{"formula": "cubic Nb3Ir", "sg": "Pm-3n", "xc": "HSEsol", "cell length a [Å]": 5.099, "measured": "a = 5.131 Å (A15, 298 K)"}
{"formula": "defect chalcopyrite ZnGa2Se4", "xc": "revTPSS", "mean atomic volume [Å^3/atom]": 24.1}
{"formula": "rutile SnO2", "sg": "P42/mnm", "case": "on the r2SCAN+D4 structure", "xc": "r2SCAN", "remark": "of the electrons alone, at long wavelengths", "optical refractive index": 2.02, "birefringence δ": 0.0861, "measured": "refractive index = 1.997 (at 589 nm), size of the birefringence = 0.1 (cassiterite, single crystal, at 589 nm)"}
{"formula": "CeS", "sg": "Fm-3m", "xc": "RPBE", "mean atomic volume [Å^3/atom]": 23.9, "measured": "volume = 24.11 Å³/atom (diffraction)"}
{"formula": "orthorhombic SrZrO3", "sg": "Pnma", "xc": "BLYP", "cell length a [Å]": 5.934, "b lattice parameter [Å]": 8.330, "unit-cell edge length c [Å]": 5.873, "measured": "a = 4.101 Å (perovskite, on the paper's own axes)"}
{"formula": "monoclinic NiWO4", "case": "geometry: r2SCAN+U", "xc": "G0W0 from r2SCAN", "calculated electronic band gap [eV]": 3.48, "measured": "band gap = 2.97 eV (wolframite)"}
{"formula": "cubic Tl3TaS4", "sg": "I-43m", "xc": "revPBE", "mean atomic volume [Å^3/atom]": 32.2, "measured": "volume = 28.20 Å³/atom (diffraction)"}
{"formula": "B20 PtAl", "sg": "P213", "xc": "r2SCAN+D3", "cell length a [Å]": 4.855, "measured": "a = 4.866 Å (FeSi type)"}
{"formula": "cubic spinel ZnGa2O4", "xc": "PBE+D3", "static dielectric constant": 11.4, "measured": "static permittivity = 10.5 (microwave Hakki-Coleman resonator)"}
{"formula": "α-V2C", "xc": "r2SCAN", "compressional wave velocity v_p [km s⁻¹]": 8.54, "transverse sound velocity v_t [km s⁻¹]": 4.62, "Debye temperature θ_D [K]": 694, "measured": "VC0.5 (alloy, orthorhombic, Pbcn): Debye temperature = 490 K (calorimetric)"}
{"formula": "B11 TiAg", "sg": "P4/nmm", "xc": "r2SCAN+D4", "mean atomic volume [Å^3/atom]": 17.0, "measured": "TiAg (P4/mmm): volume = 17.17 Å³/atom (diffraction)"}
{"formula": "ZnAl2O4 spinel", "xc": "BEEF-vdW", "shear modulus of a randomly oriented polycrystal [GPa]": 102, "isotropic Young's modulus [GPa]": 259, "Poisson coefficient ν in the isotropic approximation": 0.270, "c11 [GPa]": 273, "c12 [GPa]": 144, "c13 [GPa]": 144, "measured": "shear modulus = 95.1 GPa (gahnite, Voigt-Reuss-Hill average, Brillouin scattering), Young's modulus = 282 GPa (polycrystal), C11 = 295 GPa (spinel, single crystal, 298 K, Brillouin scattering), C12 = 163 GPa (spinel, single crystal, 298 K, Brillouin scattering)"}
{"formula": "zircon-type YbVO4", "xc": "RPBE", "magnetic moment per atom [μ_B/atom]": 0.17}
{"formula": "Al2W3O12", "sg": "Pbcn", "xc": "B3LYP", "remark": "without LO-TO splitting", "highest-frequency Γ mode without LO–TO splitting [cm^-1]": 1057}
{"formula": "cubic KOs2O6", "sg": "Fd-3m", "xc": "vdW-DF-cx", "cell length a [Å]": 10.119, "measured": "a = 10.09 Å (beta-pyrochlore)"}
{"formula": "tetragonal BaMn2As2", "sg": "I4/mmm", "xc": "r2SCAN+D3", "mean atomic volume [Å^3/atom]": 22.9}
{"formula": "tetragonal Li2B4O7", "sg": "I4_1cd", "xc": "B3LYP", "remark": "of the electrons alone, at long wavelengths", "optical refractive index": 1.54, "birefringence δ": 0.0503, "measured": "refractive index = 1.605 (diomignite, at 589 nm, in the basal plane), size of the birefringence = 0.055 (at 1014 nm)"}
{"formula": "A15 V3Ir", "xc": "MS2", "mean atomic volume [Å^3/atom]": 13.3, "measured": "volume = 13.70 Å³/atom (diffraction)"}
{"formula": "monticellite (CaMgSiO4)", "sg": "Pnma", "xc": "HSE06+D3", "shear modulus of a randomly oriented polycrystal [GPa]": 61.2, "isotropic Young's modulus [GPa]": 156, "Poisson coefficient ν in the isotropic approximation": 0.276, "c11 [GPa]": 163, "c12 [GPa]": 84.7, "c13 [GPa]": 65.2, "measured": "shear modulus = 55.2 GPa (monticellite (olivine), single crystal, 298 K, isotropic average)"}
{"formula": "tetragonal BiOCl", "sg": "P4/nmm", "xc": "HSE06", "cell length a [Å]": 3.869, "unit-cell edge length c [Å]": 7.963, "measured": "a = 3.892, c = 7.376 Å (tetragonal, powder, XRD)"}
{"formula": "orthorhombic NdFeO3", "sg": "Pnma", "case": "geometry: r2SCAN+U", "xc": "r2SCAN with its own U and V", "remark": "4f levels left out", "calculated electronic band gap [eV]": 3.89, "measured": "optical gap = 2.06 eV (orthorhombic)"}
{"formula": "tetragonal Ba3Zr2S7", "sg": "P4_2/mnm", "xc": "revTPSS", "E_f [eV per atom]": -2.00}
{"formula": "orthorhombic KGaSnSe4", "sg": "I222", "xc": "PBEsol", "cell length a [Å]": 6.417, "b lattice parameter [Å]": 8.159, "unit-cell edge length c [Å]": 8.146}
{"formula": "wurtzite CdSe", "sg": "P63mc", "case": "on the r2SCAN+rVV10 structure", "xc": "G0W0 from PBE", "calculated minimum direct energy gap [eV]": 1.54, "measured": "band gap = 1.73 eV (wurtzite)"}
{"formula": "cubic BAs", "xc": "rVV10", "compression modulus [GPa]": 126, "measured": "bulk modulus = 148 GPa (zinc blende)"}
{"formula": "1T-NiTe2", "sg": "P-3m1", "xc": "PBE", "cell length a [Å]": 3.892, "unit-cell edge length c [Å]": 5.332, "measured": "a = 3.854 Å (CdI2 type)"}
{"formula": "sinoite (Si2ON2)", "xc": "PBE", "compression modulus [GPa]": 131}
{"formula": "Ni2SiO4 spinel", "xc": "rVV10", "compression modulus [GPa]": 200, "measured": "bulk modulus = 223 GPa (powder X-ray diffraction under hydrostatic pressure)"}
{"formula": "hexagonal Ti2AlN", "sg": "P6_3/mmc", "xc": "MS2", "E_f [eV per atom]": -1.25}
{"formula": "trigonal SrCd2Sb2", "sg": "P-3m1", "xc": "revPBE", "E_f [eV per atom]": -0.52}
{"formula": "NaBO2", "sg": "R-3c", "xc": "HSE06", "mean atomic volume [Å^3/atom]": 11.0, "measured": "volume = 11.08 Å³/atom (diffraction)"}
{"formula": "FeSi2", "sg": "Cmce", "xc": "rev-vdW-DF2", "cell length a [Å]": 9.862, "b lattice parameter [Å]": 7.749, "unit-cell edge length c [Å]": 7.798, "measured": "a = 9.863, b = 7.791, c = 7.833 Å (diffraction, on the paper's own axes)"}